DFT results

compound & space group & system & method & theoretical energy gap [eV] & experiment \\
\hline
AsAuO6Sr2 & C2/m, #12 & - & DFT-PBEsol & 1.68 & - \\
C20H14N4 & P-1, #2 & - & GW (G0W0 from r2SCAN) & 3.86 & - \\
manganese aluminum boride MAB phase & - & under biaxial strain of +2.4% in the (001) plane & DFT (LDA) & 0.00 & unstrained Mn2AlB2 (Cmmm): band gap = 0 eV (metallic, no gap) \\
Al3O14SbSi2Sr3 & P321, #150 & under biaxial strain of +1.5% in the (0001) plane & DFT (LDA) & 3.96 & - \\
Al2C2CrTa3 & P3m1, #156 & under biaxial strain of +1% in the (0001) plane & DFT-HSE06 & 0.00 & - \\
C4H3N3 & Pc & - & HSE06+D3 & 5.46 & - \\
Mo2O8PbSr & I-4, #82 & -1.6% axial strain in the [001] direction & RS-DDH & 4.92 & - \\
C6H4BrNO3 & P21/c & at 3 GPa & r2SCAN+D3(BJ) & 1.44 & - \\